Task: estimate the r2SCAN+U+rVV10 result for ScTe2 [Immm, #71].
Answer: bulk modulus B 55 GPa

Q: What does r2SCAN+rVV10 give for Sn2Ba3(301) [P4/mbm, #127]?
A: The γ_surf is 0.59 J/m^2.

Q: What does r2SCAN+rVV10 give for GaZnBa3 [Cmcm, #63]?
A: The ΔEf is -0.26 eV atom⁻¹.

Task: estimate the r2SCAN result for MgMoN2 [P63/mmc].
Answer: average volume per atom 9.6 Å3/atom
When it is measured, the volume is 9.68 Å³/atom (298 K, diffraction).

Task: estimate the r2SCAN result for RuNi3Si2(112) [P21/m, #11] (no spin).
Answer: γ_surf 2.15 J/m^2

Task: estimate the Ziman's formula (on r2SCAN's electron-phonon coupling, with PBEsol's spin-orbit correction) result for HfPd5 [Cmmm].
Answer: (1/ρ)(dρ/dT) of the phonon-limited resistivity at room temperature in r2SCAN with any SOC correction 0.356 % per K

Task: estimate the HSE06 result for kesterite Cu2ZnSiS4 [I-4].
Answer: birefringence Δn (λ = 248 nm, HSE06 bands) 0.008 and refractive index n at 248 nm from the HSE06 band structure 3.10

Q: What does r2SCAN+U give for MgCrTi(PO4)3 [R3c] (remark: without scattering by spins)?
A: The lattice thermal conductivity along the a axis at room temperature from the Boltzmann transport equation with r2SCAN+U is 4.27 W/mK, the r2SCAN+U phonon thermal conductivity in the b direction at room temperature from the Boltzmann transport equation is 4.27 W/mK, the κL along c at room temperature (r2SCAN+U, phonon BTE) is 3.89 W/mK, the lattice thermal conductivity along the most conductive direction at room temperature (BTE, r2SCAN+U) is 4.27 W/mK and the r2SCAN+U BTE mean phonon thermal conductivity at room temperature neglecting phonon-isotope scattering is 4.15 W/mK.

Task: estimate the r2SCAN result for In9Ag4Y11(120) [Cmmm, #65].
Answer: γ_surf 1.07 J/m^2

Task: estimate the isotropic Eliashberg theory in r2SCAN result for Sn4P3 [R-3m, #166].
Answer: r2SCAN-based critical temperature within the isotropic Migdal–Eliashberg formalism 0.5 K

Task: estimate the phonons alone in r2SCAN, at 300 K result for Zn4Ba3 [Immm, #71] (spin-orbit: if heavy).
Answer: intrinsic (phonon-limited) resistivity ρe-ph at room temperature (r²SCAN plus SOC correction, if any) 78.16 micro-ohm cm and electron MFP at room temperature (r²SCAN, incl. SOC correction if any) 3.2 nm

Task: estimate the r2SCAN+U result for MoFeBa3O7 [I4mm, #107].
Answer: shear modulus μ 53 GPa and Young's modulus E 136 GPa

Q: What does r2SCAN give for PdMn3 [P-4m2, #115]?
A: The shear modulus μ is 47 GPa and the Young's modulus E is 123 GPa.

Task: estimate the r2SCAN+U with independent particles and r2SCAN+U's gap, where absorption reaches 1 per μm result for V2CuCaO7 [P2/c, #13] (remark: by direct transitions alone, 0.11 eV above the indirect gap).
Answer: photon energy at α = 1 × 10⁴ cm⁻¹ 2.32 eV

Task: estimate the r2SCAN result for NbZrC2 [I41/amd, #141].
Answer: shear modulus μ 197 GPa and Young's modulus E 477 GPa
Experimentally, Zr0.5Nb0.5C (alloy, Fm-3m) has a Young's modulus of 451 GPa (before irradiation).

Task: estimate the r2SCAN result for RuZr4(120) [I4/m, #87].
Answer: WF 3.59 eV